Calculated properties

orthorhombic BaMgSi (space group Pnma, orthorhombic) | PET-OMAD-S (machine-learned potential) | average volume per atom: 26.7 Å³ per atom; vs lab value: BaMgSi (P4/nmm): volume = 27.88 Å³/atom (diffraction)
tetragonal CaTiIr2 (space group P4/mmm, tetragonal) | MACE-MPA-0 (machine-learned potential) | average volume per atom: 17.6 Å³ per atom
hexagonal TaWCN (space group P-6m2, hexagonal) | TPSS | average volume per atom: 10.8 Å³ per atom
CoB (space group Pnma), -1.5% biaxial strain in the (010) plane | BLYP | average volume per atom: 7.9 Å³ per atom; vs lab value: unstrained CoB (Pnma): volume = 7.86 Å³/atom (diffraction)
AgGe2SiP4 (space group Fmm2) | r2SCAN | average volume per atom: 20.3 Å³ per atom
monoclinic PbHfO3 (space group P21/m, monoclinic) | r2SCAN | average volume per atom: 14.9 Å³ per atom; vs lab value: PbHfO3 (Pbam): volume = 14.10 Å³/atom (100 K, diffraction)
NaAuF4 (space group I4/mcm) | PBEsol | average volume per atom: 14.0 Å³ per atom; vs lab value: volume = 13.90 Å³/atom (diffraction)
orthorhombic ordered SrRu2GeAs0.5P0.5 (space group Amm2, orthorhombic) | GAM | average volume per atom: 19.1 Å³ per atom
rhombohedral SrZnO2 (space group R-3m, rhombohedral), at p = 6 GPa | PBEsol | average volume per atom: 16.9 Å³ per atom; vs lab value: SrZnO2 (Pnma) at ambient pressure: volume = 13.90 Å³/atom (diffraction)
Ca2CuO3 (space group Immm) | HSE06 | average volume per atom: 12.5 Å³ per atom; vs lab value: volume = 12.56 Å³/atom (diffraction)
trigonal HfPtS4 (space group P-3m1, trigonal), -1% (0001) biaxial strain | HSE06+D3 | average volume per atom: 20.4 Å³ per atom
Ru6Zn2Si3Ge (space group I4mm) | r2SCAN | average volume per atom: 12.9 Å³ per atom
orthorhombic Ti6Cd2Cu (space group Fmmm, orthorhombic), +1.5% [010] uniaxial strain | PET-MAD-S 1.6 (machine-learned potential) | average volume per atom: 17.2 Å³ per atom
cubic ordered K0.5Na0.5TaO3 (space group Fm-3m, cubic) | HSE06 | average volume per atom: 12.5 Å³ per atom
VMo2S4 (space group C2/m) | HSE06 (remark: not the ground state) | average volume per atom: 16.5 Å³ per atom; vs lab value: volume = 16.03 Å³/atom (diffraction)
Ba4Zr3PbO12 (space group Im-3m) | MACE-MPA-0 (machine-learned potential) | average volume per atom: 15.7 Å³ per atom
monoclinic SnSi6C (space group Pm, monoclinic), -0.75% (100) biaxial strain | HSE06 | average volume per atom: 18.2 Å³ per atom
cubic N2H8AtCl (space group F-43m, cubic), at p = 1.5 GPa | PBEsol | average volume per atom: 11.0 Å³ per atom
chalcopyrite-type ZnGeP2, +1% (110) biaxial strain | PBEsol | average volume per atom: 20.0 Å³ per atom; vs lab value: unstrained ZnGeP2 (I-42d): volume = 20.05 Å³/atom (diffraction)
CdPbF6 (space group R-3) | HSE06 (remark: doubtful: it relaxed to a cell whose proportions differ from the given one's by over 8%) | average volume per atom: 17.8 Å³ per atom
La4Al4SeS (space group C2/m) | HSE06 | average volume per atom: 26.0 Å³ per atom
ScTaO4 (space group I41md) | HSE06 | average volume per atom: 11.9 Å³ per atom
orthorhombic MgY2Rh2 (space group Immm, orthorhombic), at p = 3 GPa | HSE06 | average volume per atom: 20.1 Å³ per atom
cubic Laves phase ZrCr2 | HSE06 | average volume per atom: 14.7 Å³ per atom; vs lab value: volume = 15.65 Å³/atom (diffraction)
rhombohedral B5P3BiSb (space group R3m, rhombohedral) | PET-OMat-S (machine-learned potential) | average volume per atom: 14.8 Å³ per atom
KInO2 (space group R-3m) | HSE06 | average volume per atom: 14.5 Å³ per atom
C49 HfSi2 (space group Cmcm, orthorhombic) | SG4 | average volume per atom: 15.8 Å³ per atom; vs lab value: volume = 16.23 Å³/atom (diffraction)
rhombohedral Nb3N (space group R-3c, rhombohedral) | r2SCAN | average volume per atom: 14.9 Å³ per atom
rhombohedral ordered MgS0.5Se0.5 (space group R-3m, rhombohedral), -0.5% (0001) biaxial strain | PBEsol | average volume per atom: 18.6 Å³ per atom
rhombohedral Ir3SnPb2 (space group R32, rhombohedral) | PET-OMAD-S (machine-learned potential) | average volume per atom: 20.2 Å³ per atom
Al7P2As3Sb2 (space group R3m), +3% biaxial strain in the (10-10) plane | HSE06 | average volume per atom: 24.9 Å³ per atom
LiYTe2 (space group I41/amd) | PET-OMat-S (machine-learned potential) | average volume per atom: 29.0 Å³ per atom